{"formula": "Cu5Zn5Ga2", "sg": "R-3m", "xc": "r²SCAN", "bulk resistivity times mean free path along the axis where the product is largest [×10⁻¹⁶ Ω m²]": 15.4}
{"formula": "Sr2Pd4Ga3Bi", "sg": "P-4m2", "xc": "r²SCAN", "heat of formation [eV atom⁻¹]": -0.70}
{"formula": "Ti2Sn3", "sg": "Cmce", "xc": "r²SCAN", "bare Drude plasma energy [eV]": 2.22, "lowest principal unscreened plasma frequency [eV]": 1.70, "lowest plasmon excitation energy [eV]": 15.93, "α_s (opaque sample) [%]": 43, "daylight transmittance of a 10 nm film [%]": 21, "width of the hyperbolic region [eV]": 0.00}
{"formula": "diborane (B2H6)", "sg": "P2_1/c", "xc": "r2SCAN+rVV10", "heat of formation [eV atom⁻¹]": -0.04}
{"formula": "RbBrCl6", "sg": "C2/m", "xc": "r2SCAN+rVV10", "main component V_zz of the EFG tensor at Rb [×10²¹ V/m²]": 3.79, "η_Q(Rb)": 0.94, "magnitude of C_Q(Rb) [MHz]": 12.2, "highest nuclear quadrupole resonance frequency of rubidium [MHz]": 6.95, "main component V_zz of the EFG tensor at Br [×10²¹ V/m²]": 103, "η_Q(Br)": 0.06}
{"formula": "Ac3Al4Sn2", "sg": "C2/m", "xc": "r²SCAN", "electron occupation of the 5s subshell per tin atom": 1.2, "E_F-referenced center of mass of the occupied Sn 5s partial DOS [eV]": -8.19, "electron occupation of the 5p subshell per tin atom": 2.8, "E_F-referenced center of mass of the occupied Sn 5p partial DOS [eV]": -2.89}
{"formula": "MgGa2I8", "sg": "C2/m", "xc": "r2SCAN+rVV10", "main component V_zz of the EFG tensor at Mg [×10²¹ V/m²]": 0.64, "η_Q(Mg)": 0.02, "magnitude of C_Q(Mg) [MHz]": 3.07, "highest nuclear quadrupole resonance frequency of magnesium [MHz]": 0.920, "main component V_zz of the EFG tensor at Ga [×10²¹ V/m²]": -2.85, "η_Q(Ga)": 0.82}
{"formula": "Na2B29", "sg": "Imm2", "xc": "r²SCAN", "compression modulus [GPa]": 171}
{"formula": "SrPd3Ga9", "sg": "C2/m", "xc": "r²SCAN", "plasma energy ħω_p [eV]": 4.39, "root-mean-square Fermi velocity [×10⁵ m/s]": 6.77, "ρ_0 × λ [×10⁻¹⁶ Ω m²]": 18.6, "lowest plasma frequency ω_p [eV]": 4.14, "largest principal plasma frequency [eV]": 4.53, "ρ × λ (best axis) [×10⁻¹⁶ Ω m²]": 17.8}
{"formula": "C14 Laves phase KAu2", "sg": "P6_3/mmc", "xc": "r²SCAN", "average volume per atom [Å³ per atom]": 22.8, "expt.": "volume 22.34 Å³/atom (diffraction)"}
{"formula": "CuZn2GaSe4", "sg": "R3m", "xc": "r²SCAN", "N_3d(E_F) of Cu in states/(eV·Cu atom)": 0.30, "N_3d(E_F) of Zn in states/(eV·Zn atom)": 0.002, "N_4s(E_F) of Ga in states/(eV·Ga atom)": 0.42, "N_4p(E_F) of Ga in states/(eV·Ga atom)": 0.21, "N_4p(E_F) of Se in states/(eV·Se atom)": 0.20}
{"formula": "CsKTeO3", "sg": "P-3m1", "xc": "r²SCAN", "basal-plane hole effective mass [mₑ]": 28, "c-axis hole mass m_h,c [mₑ]": 1.6}